First-principles data

Crystal & Symmetry & Case & Method & Remark & Result & observed \\
\hline
Gd$_{6}$NiTe$_{2}$ & P$\bar{6}$2m & - & Boltzmann equation in r²SCAN & without scattering by electrons or spins; metallic, and in good metals electrons carry most of the heat; the lattice part leaves out scattering by electrons, so may be too high & κ$_{L}$,max/κ$_{L}$,min at room temperature (r2SCAN, BTE) 1.42; lattice thermal conductivity along the least conductive direction at room temperature (BTE, r2SCAN) 2.02 W/m·K; mean phonon thermal conductivity at room temperature calculated with the r2SCAN functional 2.3 W/m·K & - \\
SrAl$_{9}$ZrO$_{15}$(BO$_{3}$) & P6$_{3}$ & - & r2SCAN meta-GGA & - & volume per atom 9.4 Å³ per atom & - \\
ReIr$_{3}$ & P6$_{3}$/mmc & (20$\bar{2}$1)-oriented surface & r2SCAN meta-GGA & - & work function 5.36 eV & - \\
CaMg2F6 & C2/m & - & r2SCAN meta-GGA & - & formation energy per atom -3.93 eV per atom & - \\
quadruple perovskite SrCu$_{3}$Ru$_{4}$O$_{12}$ & - & (100)-oriented surface & r2SCAN meta-GGA & - & γ$_{surf}$ 1.41 J/m^2 & - \\
Zn$_{2}$Si$_{2}$SbAs$_{3}$ & C2 & - & r2SCAN meta-GGA & - & lattice thermal conductivity along the a axis at room temperature from the Boltzmann transport equation with r2SCAN 16.42 W/m·K; κ$_{ph}$(300 K) parallel to b from the Peierls–Boltzmann equation at the r²SCAN level 15.81 W/m·K; κ$_{L}$ along c at room temperature (r2SCAN-BTE) 17.38 W/m·K; mean free path above which phonons carry half of the heat at room temperature (Boltzmann transport, r²SCAN) 229.7 nm; mean κ$_{lat}$ at room temperature with no phonon–isotope scattering (r2SCAN phonon BTE) 17.08 W/m·K; four-phonon (4ph) share of scattering among the phonons responsible for heat transport at room temperature from the Peierls–Boltzmann equation in r2SCAN 9.6 % & - \\
Ag2MgGeSe4 & I-4 & - & HSE06 hybrid DFT & - & computed energy gap 1.56 eV & - \\
MnOs & P$\bar{6}$m2 & - & r2SCAN meta-GGA & - & incompressibility 211 GPa & - \\
wurtzite-derived Zn$_{3}$MoN$_{4}$ & - & - & G0W0 from r²SCAN (with r²SCAN's spin-orbit coupling added) & - & computed E$_{g}$^dir (G0W0+SOC) 3.56 eV; computed E$_{g}$,dir − E$_{g}$ (G0W0+SOC) 0.24 eV & - \\
chalcopyrite silver gallium telluride & - & - & HSE06 hybrid DFT & - & computed energy gap 1.18 eV & band gap 1.32 eV \\
Nd$_{4}$AsTe$_{3}$ & C2/m & - & r²SCAN+rVV10 & - & volume per atom 30.6 Å³ per atom & - \\
magnesium cyanamide (MgCN$_{2}$) & R$\bar{3}$m & - & r2SCAN meta-GGA & - & shear modulus μ 31 GPa; E 85 GPa & - \\
YTi2O5 & Pmn21 & - & r²SCAN+U & - & ρ 4.30 g/cm3; formation energy with respect to competing phases 71 meV/atom & - \\
CsNbS5 & P21/c & - & r²SCANh & - & magnetization M 0.00 μ_B/atom & - \\
Mg$_{2}$CdSe$_{3}$ & Cc & - & r²SCANh & - & ε$_{inf}$ 4.68; lowest zone-centre optical mode frequency 44 1/cm; maximum phonon frequency ω$_{max}$ at Γ (with NAC) 326 1/cm & - \\
copper germanate (CuGeO$_{3}$) & R$\bar{3}$ & - & r²SCAN+U & - & shear modulus μ 25 GPa; E 69 GPa & - \\